Calculated properties

WC predicts that Ru4NiCu3Al8 in Amm2, orthorhombic ((010) in-plane biaxial strain of +1%) has an average DOS within approximately ±0.4 eV of the Fermi level of 0.351 states/eV per atom.
rVV10 predicts that C3F6 in P-1 has a calculated bandgap of 4.79 eV.
EAM (force field) predicts that PtNi7 in P-6m2, hexagonal (remark: without LO-TO splitting) has a maximum zone-center phonon frequency (no LO-TO splitting) of 305 cm⁻¹.
PBEsol gives Zn2SnGeAs4 in Fmm2 an E − E(I-4 ordering) of 4.818 meV/atom.
r2SCAN predicts that SrMgNi2Si2 in P-3m1, trigonal (keeping the SrMgPt2Si2 lattice) has an average DOS within approximately ±0.2 eV of the Fermi level of 0.456 states/eV per atom.
LDA+U gives distrontium cuprate (Sr2CuO3) in Immm, orthorhombic a calculated bandgap of 0.00 eV. In the lab, Sr2CuO3 (Immm) shows a band gap of 1.5 eV (single-chain cuprate).
r2SCAN+D3(BJ) gives 1T-titanium disulfide a mean atomic volume of 19.0 Å3/atom. In the lab, it shows a volume of 19.14 Å³/atom (diffraction).
PBEsol+D3 gives CuAsN2 in I-42d, tetragonal a B_0 of 162 GPa.
r2SCAN predicts that CZTS (Cu2ZnSnS4) in Ama2, orthorhombic ([100] axis strained uniaxially by +0.8%) has a longest center-to-vertex distance in the S coordination polyhedron of 2.527 Å and a mean strain normal to the load axis of -0.279 %.
SevenNet-l3i5 (machine-learned potential) gives tin ditelluride (SnTe2) in P63mc, hexagonal (remark: doubtful: it includes the strain energy of another functional's geometry) an E_f of -0.08 eV/atom.
HISS+SOC gives V6CuTeSe in P-6, hexagonal an average DOS within approximately ±0.2 eV of the Fermi level of 0.321 states/eV per atom.
r2SCAN predicts that Al5GaPAs2Sb3 in Cm, monoclinic has a unit-cell edge length a of 13.81 Å, a b lattice parameter of 4.164 Å, a c lattice constant of 11.78 Å, a ρ_calc of 4.067 g/cc, a ⟨d_NN⟩ of 2.483 Å and a conventional unit cell angle β of 115.2 degrees.
r2SCAN gives Pd5AuBi4 in Immm a mean atomic volume of 21.3 Å3/atom.
PBEsol predicts that HfTi2Se6 in C2/m, monoclinic has an average DOS within approximately ±0.2 eV of the Fermi level of 0.491 states/eV per atom.
PBEsol predicts that Cd3Hg2ZnTe6 in P3m1 has a B_0 of 43 GPa.
HSE06 gives ScSiIO6 in P312, trigonal a calculated bandgap of 2.31 eV.